Simulation summary

At the GGA-PBEsol level, ZrGeO4 (Pmn21) shows a hole effective mass (harmonic mean over directions) of 1.771 mₑ, a modulus of rigidity (Hill average) of 105.6 GPa, a Young's modulus (Voigt–Reuss–Hill average) of 272.5 GPa, a Poisson's ratio ν_H in the Hill approximation of 0.290 and a longitudinal sound velocity v_l (polycrystalline) of 7.920 km s⁻¹. According to GGA-PBEsol, tetragonal InNbO4 (I-4m2, no. 119) has an atomic volume of 13.8 Å³ per atom. In experiments on InNbO4 (P2/c), the volume is 11.96 Å³/atom (diffraction). At the HSE06 level, rhombohedral SrMgS2O8 (R-3, no. 148) (biaxial ε_∥ = -1.5%, (0001) plane) shows an a of 4.736 Å, a cell length c of 21.91 Å, a density of 3.559 g/cc, an average nearest-neighbor distance ⟨d_NN⟩ of 1.629 Å, a minimum first-shell coordination distance d_min of O of 1.467 Å and a longest center-to-vertex distance in the O coordination polyhedron of 1.482 Å. According to DD-r²SCANH, Na2PdF6 (P-3m1) has a calculated band gap E_g of 6.93 eV. At the r²SCAN level, AuPt3 (Pmmm) (on the lattice of RhPt3) shows an average DOS within approximately ±0.2 eV of the Fermi level of 1.209 states/eV per atom, a mean Fermi speed of 3.602 10⁵ m/s, an orientationally averaged unscreened plasma frequency of 6.734 eV and a product of resistivity and electron mean free path, averaged over directions of 5.861 10⁻¹⁶ Ω m². According to rVV10, BiSbSTeSe (Cm) has a calculated minimum vertical band gap of 0.237 eV. At the HSE06 level, SrSnSeO6 (P312) shows a wavenumber of the lowest-lying optical phonon at the Brillouin zone centre (negative if imaginary) of 125.2 cm⁻¹. At the HSE06 level, tetragonal TaIr2Cu (I4/mmm, no. 139) (biaxial ε_∥ = -1.6%, (001) plane) shows a wavenumber of the lowest-lying optical phonon at the Brillouin zone centre (negative if imaginary) of 133.1 cm⁻¹. According to r²SCAN-L, tetragonal HfPdCoSi2 (I-4m2, no. 119) has an average DOS within approximately ±0.2 eV of the Fermi level of 0.611 states/eV per atom. At the GGA-PBEsol level, hexagonal Sc2TeSe (P6_3/mmc, no. 194) shows an atomic volume of 21.7 Å³ per atom. According to rVV10, trigonal Ga7AlS8 (P3m1, no. 156) (+1% strain along [11-20], no Poisson relaxation) has a strain energy E_s of 0.733 meV/atom and a σ (uniaxial, tension positive) of 1.039 GPa. At the r²SCAN level, L12 Cu3Al shows an atomic volume of 12.1 Å³ per atom.